{"formula": "LiScNiSn", "sg": "F-43m, no. 216", "xc": "r²SCAN+rVV10", "E_form [eV per atom]": -0.64}
{"formula": "CsCl-type SrCd", "case": "no spin", "xc": "r2SCAN", "E_form [eV per atom]": -0.34}
{"formula": "Na2PtBr6", "sg": "P-3", "xc": "r²SCAN+rVV10", "E_form [eV per atom]": -0.98, "experimental value": "Na2PtBr6 (phase not stated): formation enthalpy = -221.8 kcal/mol (298 K)"}
{"formula": "Ba2ZrTiO6", "sg": "P4mm, no. 99", "xc": "r2SCAN", "E_form [eV per atom]": -3.50}
{"formula": "NaNdTi2O6", "sg": "Cmcm, no. 63", "xc": "r2SCAN", "E_form [eV per atom]": -3.30}
{"formula": "Li2MgPb", "sg": "Fm-3m, no. 225", "xc": "r2SCAN", "E_form [eV per atom]": -0.31}
{"formula": "CaZnGa", "sg": "Imm2, no. 44", "xc": "r2SCAN", "E_form [eV per atom]": -0.49}
{"formula": "Ca3In", "sg": "Pm-3m, no. 221", "xc": "r2SCAN", "E_form [eV per atom]": -0.28}
{"formula": "Li3Au3Sn2", "sg": "P-4m2, no. 115", "xc": "PBEsol", "E_form [eV per atom]": -0.45}
{"formula": "cubic Laves phase YRh2", "xc": "r2SCAN", "E_form [eV per atom]": -0.77, "experimental value": "formation enthalpy = -196.2 kJ/mol (powder, direct synthesis calorimetry at 1473 K)"}
{"formula": "RbCu4Se3", "sg": "Cmcm, no. 63", "xc": "r²SCAN+rVV10", "E_form [eV per atom]": -0.43}
{"formula": "La2IrAs", "sg": "I4_1/amd, no. 141", "xc": "r²SCAN+rVV10", "E_form [eV per atom]": -1.12}
{"formula": "K2Na3InO4", "sg": "Pnnm", "xc": "r2SCAN", "E_form [eV per atom]": -1.55}
{"formula": "SrInSn", "sg": "P6_3mc, no. 186", "xc": "PBE", "E_form [eV per atom]": -0.47}
{"formula": "Li3MgPd2Ge2", "sg": "I-42d", "xc": "r2SCAN", "E_form [eV per atom]": -0.54}
{"formula": "CrB-type SrSi", "xc": "rev-vdW-DF2", "E_form [eV per atom]": -0.52, "experimental value": "formation enthalpy = -103.4 kJ/mol (powder, 298 K, Knudsen effusion mass spectrometry and weight loss)"}
{"formula": "Ga2GeO5", "sg": "C2/m, no. 12", "xc": "r2SCAN", "E_form [eV per atom]": -1.95}
{"formula": "Th2Te", "sg": "P6_3/mmc, no. 194", "xc": "r2SCAN", "E_form [eV per atom]": -0.61}
{"formula": "Na3SrPd", "sg": "Cmcm", "xc": "r²SCAN+rVV10", "E_form [eV per atom]": -0.20}
{"formula": "Li2CaBi2", "sg": "I4/mmm, no. 139", "xc": "r²SCAN+rVV10", "E_form [eV per atom]": -0.64}
{"formula": "PuCl2", "sg": "P4_2/mnm, no. 136", "xc": "r²SCAN+rVV10", "E_form [eV per atom]": -2.24}
{"formula": "GeWO4", "sg": "P2/c, no. 13", "xc": "r²SCAN+rVV10", "E_form [eV per atom]": -1.89}
{"formula": "Li2AuVS4", "sg": "P-42m, no. 111", "xc": "r2SCAN", "E_form [eV per atom]": -0.96}
{"formula": "NaBi3O4Br2", "sg": "Amm2, no. 38", "xc": "r2SCAN", "E_form [eV per atom]": -1.43}
{"formula": "Tl2Ba3N4", "sg": "Pnna, no. 52", "xc": "r2SCAN", "E_form [eV per atom]": -0.09}
{"formula": "K8Li6Be6SiF30", "sg": "P3, no. 143", "xc": "r²SCAN+rVV10", "E_form [eV per atom]": -3.35}
{"formula": "Ba4LaSbTe4", "sg": "I4/mmm", "xc": "r²SCAN+rVV10", "E_form [eV per atom]": -1.94}
{"formula": "CuSH", "sg": "R3m, no. 160", "xc": "r²SCAN+rVV10", "E_form [eV per atom]": -0.13}
{"formula": "spinel ZnCr2Se4", "xc": "r²SCAN+rVV10", "E_form [eV per atom]": -0.86}
{"formula": "CsCuCdS2", "sg": "C222_1, no. 20", "xc": "r²SCAN+rVV10", "E_form [eV per atom]": -0.86}
{"formula": "Ca2Sn3Te5", "sg": "I4/mmm, no. 139", "xc": "r²SCAN+rVV10", "E_form [eV per atom]": -0.93}
{"formula": "LuPt2", "sg": "Fd-3m, no. 227", "xc": "r2SCAN", "E_form [eV per atom]": -1.14}